Compound; Space group; System; Functional; Remark; Result; lab value
AlCo2La2Si; #99; -; AM05; -; theoretical band gap 0.00 eV; -
Hf4CuC2S; P-6m2; -; GGA-PBEsol; -; lowest zone-center optical phonon frequency (negative if imaginary) 46.20 cm⁻¹; -
MnGe; #198; at 15 GPa; HSE06 hybrid DFT; doubtful; lowest zone-center optical phonon frequency (negative if imaginary) 102.8 cm⁻¹; -
6H-SiC; #186; -; GGA-PBEsol; without LO-TO splitting; top zone-centre optical mode 933 cm⁻¹; SiC (3C (zinc blende), F-43m): highest zone-centre phonon = 797.5 cm⁻¹ (292 K, FTIR reflectance)
K2CdSnS4; I-42m; +1.5% biaxial strain in the (110) plane, other dimensions held; GGA-PBEsol; without LO-TO splitting; top zone-centre optical mode 343 cm⁻¹; -
In2Zn2Ag2Se5S; #1; -; GGA-PBEsol; doubtful: it relaxed to a cell whose proportions differ from the given one's by over 8%; average volume per atom 24.9 A^3/atom; -
HgK2SiSe4; #121; -; HSE06 hybrid DFT; -; theoretical band gap 2.75 eV; -
Cu3Ru; #221; -; r2SCAN meta-GGA; -; "λ_e-ph 0.390; electronic mean free path at T = 300 K 4.361 nm"; -